Simulation summary

Na2VO3 (Cmc21) was studied in GGA-PBE, where its largest spin moment on one atom equals 1.075 μB.

Within revTPSS, TlBi2 (P6/mmm) is found to have a density of states within about 0.2 eV of the Fermi level of 0.472 states/eV per atom and a mean Fermi velocity of 10.66 10⁵ m/s.

ZrMoMn2Ru4 (R-3m) (-0.75% biaxial strain in the (0001) plane) was studied in PET-OMat-S (machine-learned potential), where its volume equals 15 Å³ per atom.

KMgLuH6 (P3m1) was studied in r²SCAN, where its hole mass (harmonic mean over directions) equals 0.399 m_e.

Within GGA-PBE, CsCl-type AuMg (remark: without LO-TO splitting) is found to have a top optical phonon of 190 cm⁻¹.

Cu2GaN2I (I-4m2) was studied in GGA-PBE, where its density equals 6.866 g/cm³, its mean distance to the nearest neighbour equals 2.191 Å, its lattice constant a equals 3.907 Å and its mean distance from the Ga site to its 4 nearest neighbours equals 2.070 Å.

Within GGA-PBE, ordered SnS0.5Se0.5 (R-3m) is found to have a volume of 27 Å³ per atom.

Within GGA-PBEsol, InCu3O2 (R-3m) ((0001) in-plane biaxial strain of +0.8%) is found to have a density of states within about 0.2 eV of the Fermi level of 0.073 states/eV per atom, an energy relative to the unstrained cell of 0.202 meV/atom and a mean in-plane stress, positive in tension of 0.398 GPa.

Na4CuPdF8 (P-1) ((100) in-plane biaxial strain of -0.8%) was studied in vdW-DF-cx, where its largest spin moment on one atom equals 0.675 μB.

WRe3Se3Te5 (P3m1) was studied in vdW-DF-C09 (remark: doubtful: it includes the strain energy of another functional's geometry), where its energy of formation equals 0.1 eV per atom.

ordered WS0.5Se1.5 (P-3m1) (P-3m1 ordering, 20% unlike pairs) was studied in SevenNet-l3i5+D3(BJ) (machine-learned potential), where its energy relative to the P3m1 order equals 0.630 meV/atom.

Within GGA-PBEsol, Na2S (Pnma) is found to have a volume of 21 Å³ per atom. In the lab, Na2S (Fm-3m) shows a volume of 23.39 Å³/atom (diffraction).

Within revPBE, ordered TiSi0.5Ge0.5 (C2/m) is found to have a density of states within about 0.2 eV of the Fermi level of 0.585 states/eV per atom and a mean Fermi velocity of 3.724 10⁵ m/s.

Cd2ZrTiO6 (P4/mmm) was studied in DFT-LDA (remark: doubtful), where its density of states within about 0.2 eV of the Fermi level equals 0.052 states/eV per atom.

TaNb5N6 (P-62m) was studied in AM05, where its theoretical band gap equals 0.0 eV.

A sheet of C (+3% biaxial strain in its plane) was studied in Tersoff (force field), where its energy relative to the unstrained cell equals 52.84 meV/atom and its mean in-plane stress, positive in tension equals 9.776 N/m.

KBiHf2O6 (Amm2) was studied in HSE06@PBE, where its theoretical band gap equals 5.2 eV.

Within MACE-MPA-0 (machine-learned potential), Ge3S2Se (Immm) is found to have a volume of 21 Å³ per atom.

SnNiPF (P4/mmm) (at p = 4 GPa) was studied in GGA-PBE, where its lattice constant a equals 3.831 Å, its lattice constant c equals 4.462 Å, its density equals 5.767 g/cm³, its mean distance to the nearest neighbour equals 2.231 Å, its shortest distance from Sn to its first shell of neighbours equals 2.231 Å and its longest distance from Sn to its first shell of neighbours equals 2.231 Å.

HfSi2C3 (I-4m2) was studied in PET-OMat-S (machine-learned potential), where its shear modulus (Hill average) equals 50.14 GPa, its Young's modulus (Hill average) equals 137.6 GPa, its elastic constant C11 equals 365.8 GPa, its elastic constant C12 equals 42.07 GPa, its elastic constant C13 equals 123.3 GPa and its elastic constant C33 equals 308.1 GPa.

Within GGA-PBEsol, Na6CdBr8 (Fm-3m) is found to have a density of 3.573 g/cm³, a mean distance to the nearest neighbour of 2.874 Å, a lattice constant a of 11.82 Å and a mean distance from the Br site to its first shell of neighbours of 2.934 Å.

GaAlCO (P3m1) (ε_[0001] = +2.4%, uniaxial) was studied in GGA-PBEsol, where its lattice constant a equals 3.265 Å, its lattice constant c equals 5.146 Å, its density equals 4.360 g/cm³, its mean distance to the nearest neighbour equals 1.938 Å, its shortest distance from C to its first shell of neighbours equals 1.924 Å and its longest distance from C to its first shell of neighbours equals 1.943 Å.

NaNbO3 (R3m) ((0001) in-plane biaxial strain of +1.5%) was studied in HSE, where its theoretical smallest direct gap equals 4.918 eV. Experiment gives unstrained NaNbO3 (Pbcm) a smallest direct gap of 4.45 eV (295 K, spectroscopic ellipsometry).

Ti5NbO10 (Amm2) was studied in MACE-MPA-0 (machine-learned potential), where its shear modulus (Hill average) equals 32.71 GPa and its Young's modulus (Hill average) equals 91.09 GPa.

Within PBE+D3(BJ), tetragonal SnO ((001) in-plane biaxial strain of +1%) is found to have a lattice constant a of 3.876 Å, a lattice constant c of 4.714 Å, a density of 6.317 g/cm³, a mean distance to the nearest neighbour of 2.253 Å, a shortest distance from O to its first shell of neighbours of 2.253 Å and a longest distance from O to its first shell of neighbours of 2.253 Å. In the lab, unstrained SnO (litharge type (B10), P4/nmm) shows a = 3.796 Å. In the lab, unstrained SnO (tetragonal, PbO (red) type, P4/nmm) shows a density of 6.4 g/cm³ (X-ray).

TaN (P-62m) was studied in r²SCAN, where its lattice constant a equals 5.210 Å, its lattice constant c equals 2.913 Å, its density equals 14.18 g/cm³, its mean distance to the nearest neighbour equals 2.085 Å, its shortest distance from Ta to its first shell of neighbours equals 2.043 Å and its longest distance from Ta to its first shell of neighbours equals 2.168 Å. Measurements on TaN (P-62m) find a = 5.185, c = 2.908 Å (ε, hexagonal, powder, Debye-Scherrer X-ray diffraction) and a density of 14.1 g/cm³ (hexagonal, directly measured, not X-ray density).

Within GGA-PBEsol, KZnLaH6 (P3m1) (shear strain of +3% between the [0001] and [1-100] directions) is found to have a lowest optical phonon at the zone centre (negative if imaginary) of 116.0 cm⁻¹ and a mean electronic relative permittivity of 6.949.

SbB7N8 (Amm2) was studied in DFT-LDA (remark: doubtful), where its density of states within about 0.4 eV of the Fermi level equals 0.190 states/eV per atom.

Within optB88-vdW, CdZnNb2S7 (C2) (+0.75% biaxial strain in the (001) plane) (remark: doubtful) is found to have a mean electron mass of 1.26 electron masses.

Within GGA-PBE, Li2TaNbO6 (C2) (-1.5% biaxial strain in the (001) plane) is found to have a volume of 12 Å³ per atom.

Ag2YInS4 (I-4) was studied in SevenNet-l3i5 (machine-learned potential) (remark: without LO-TO splitting), where its top optical phonon equals 297 cm⁻¹.

ordered CdS0.5Se0.5 (R3m) ((0001) in-plane biaxial strain of -1%) was studied in SevenNet-l3i5+D3(BJ) (machine-learned potential), where its energy relative to the unstrained cell equals 1.314 meV/atom and its mean in-plane stress, positive in tension equals -0.788 GPa.